| Crystal | Symmetry | Case | Functional | Cell volume per atom [Å³/atom] | measured |
|---|---|---|---|---|---|
| GaAl2As3 | P3m1 | +1.2% biaxial strain in the (0001) plane | DFT-PBE | 24 | - |
| AgCu2Al | F-43m | at a pressure of 3 GPa | WC | 13 | - |
| AlScSi2O7 | C2 | - | SevenNet-0 (machine-learned potential) | 11 | - |
| KAlMo2O8 | P-3m1 | at a pressure of 1.5 GPa | CHGNet 0.3.0 (machine-learned potential) | 16 | - |
| TiMoGe | P-62m | - | PET-OMat-S (machine-learned potential) | 16 | - |
| 27R-SiC | - | +3.6% [1-100] uniaxial strain | DFT-PBEsol | 11 | unstrained SiC (27-layer polytype, R3m): volume 10.34 Å³/atom (diffraction) |
| NbO2 | C2/m | - | DFT-PBE | 14 | NbO2 (I41/a): volume 11.68 Å³/atom (diffraction) |
| CdCuO2 | P4/mmm | - | CHGNet 0.3.0 (machine-learned potential) | 12 | - |
| fluorite-type CoSi2 | Fm-3m | at 6 GPa | DFT-r2SCAN | 12 | CoSi2 (Fm-3m) at ambient pressure: volume 12.87 Å³/atom (diffraction) |
| Co2Ni2AlSi7 | Fmm2 | - | DFT-r2SCAN | 13 | - |
| InBeN | P21/c | - | r2SCAN+D4 | 13 | - |
| GdPd | Cmcm | -1.5% uniaxial strain along [010] | PET-OMat-S (machine-learned potential) | 23 | unstrained GdPd (Cmcm): volume 22.41 Å³/atom (diffraction) |